DFT results

C4Na2Pd (C2/m) | HSE06 | high-frequency dielectric constant ε_∞: 4.01 | lowest zone-center optical phonon frequency: 106 cm-1 | maximum zone-center phonon frequency with LO-TO splitting: 2050 cm-1
ordered Sr0.5Ca0.5CoN (P-4m2) | r2SCAN | ΔE_f: -0.7 eV/atom
Fe2SiS4 (P-42m) | r2SCAN | density ρ: 3.18 g/cm^3 | energy above the convex hull of competing phases: 19 meV/atom | energy of cohesion: 4.31 eV/atom
MgNiO6Pt2 (R3), temperature: 300 | Boltzmann equation in r2SCAN+U | mean fractional linewidth ⟨Γ/ω⟩ at room temperature from the r2SCAN+U phonon Boltzmann equation: 0.80 % | κ_C/(κ_P + κ_C) at room temperature (r2SCAN+U phonon BTE): 0.75 %
C15 Laves phase BaPd2 (Fd-3m), (111) surface plane, alternative termination | r2SCAN | γ_surf: 0.8 J m-2
GePaTe (I4/mmm) | r2SCAN+rVV10 | ΔE_f: -0.9 eV/atom
NaCuO2 (C2/m) | r2SCAN+rVV10 | atomic volume: 11 Å3/atom [measured: volume = 11.44 Å³/atom (diffraction)]
Zr5O2 (C2/c) | r2SCAN with the coupling to phonons | r2SCAN Sommerfeld coefficient: 7.18 mJ/(mol K²)
Al2As3Ga (Imm2), (132) surface plane | r2SCAN | γ_surf: 0.8 J m-2
Bi3LaNb2O11SrTe (P21) | r2SCANh | calculated smallest direct gap: 1.68 eV | density ρ: 7.64 g/cm^3 | energy above the convex hull of competing phases: 15 meV/atom
Lu4O12Zr3 (P-1), (01-2) surface plane | r2SCAN+rVV10 | γ_surf: 1.3 J m-2
ZnAl2SiAs4 (I-42m) | r2SCAN | shear modulus: 46 GPa | Young's modulus of elasticity: 116 GPa
O3PdZn (R-3), (0001) surface plane | r2SCAN+rVV10 | γ_surf: 0.8 J m-2
Al6Sb4Te3 (R3), (01-12) surface plane | r2SCAN+rVV10 (remark: may be polar) | γ_surf: 0.8 J m-2
ordered W0.25Mo0.75As2Te2 (P3m1) | HSE06 | calculated band gap: 1.0 eV
CrMoN4 (P-6m2) | r2SCAN | density ρ: 6.48 g/cm^3 | energy above the convex hull of competing phases: 177 meV/atom | energy of cohesion: 5.05 eV/atom